| formula | space group | case | theory | remark | result | lab value |
|---|---|---|---|---|---|---|
| Hf6Nb2MoIn3 | Cmmm | - | GGA-PBEsol | - | lowest Γ-point phonon frequency excluding acoustic modes (imaginary reported as negative) 58.63 cm^-1 | - |
| orthorhombic VCrPt₄ | Pmmm | [010] axis strained by +3%, remaining dimensions unchanged | HSE | doubtful: the cells may be in different spin or electronic states, so their differences needn't come from the stated change | net magnetization 0.86 μ_B/atom | - |
| hexagonal LaPt₅ | P6/mmm | - | GGA-PBEsol | - | density ρ 16.90 g cm⁻³; mean nearest-neighbour distance 2.751 Å; lattice constant a 5.377 Å; lattice parameter c 4.371 Å; La-site bond length averaged over the 18 nearest neighbours 3.345 Å | a = 5.393, c = 4.381 Å (polycrystal, X-ray diffraction) |
| CdI2-type SiS₂ | - | ε_[112̄0] = +1%, uniaxial | rVV10 | without LO-TO splitting | maximum zone-center phonon frequency (no LO-TO splitting) 538 cm^-1 | unstrained SiS2 (bulk chain structure of edge-sharing tetrahedra, Ibam): highest zone-centre phonon = 630 cm⁻¹ (Raman) |
| BC8 Si | - | (111) plane strained biaxially by +1% | r²SCAN | - | cell volume per atom 18.6 A^3/atom | unstrained Si (Ia-3): volume = 18.26 Å³/atom (diffraction) |
| tetragonal ordered Mg₀.₅Zn₀.₅Se | P4̄m2 | - | r²SCAN | - | formation energy -1.14 eV atom⁻¹ | - |
| 3R-MoS₂ | - | (0001) plane strained biaxially by -2.4% | r²SCAN+D3(BJ) | - | strain energy E_s 20.02 meV atom⁻¹; average in-plane stress (tensile positive) -7.579 GPa | - |
| monoclinic Li₂ZnSnSTe₃ | Cm | - | r²SCAN+SOC | - | electron effective mass 0.26 m₀ | - |
| rhombohedral Ti₂Pt₂GePb | R3m | - | PET-OMAD-S (machine-learned potential) | - | formation energy -0.69 eV atom⁻¹ | - |
| hexagonal BaCdPH | P6₃mc | - | GGA-PBEsol | without LO-TO splitting | maximum zone-center phonon frequency (no LO-TO splitting) 1225 cm^-1 | - |
| cubic MgPt₆Pd | Fm3̄m | - | GGA-PBEsol | - | electrical resistivity at 300 K 9.5 μΩ·cm | - |
| AlAg2InO4 | P-3m1 | - | r²SCAN | - | cell volume per atom 12.8 A^3/atom | - |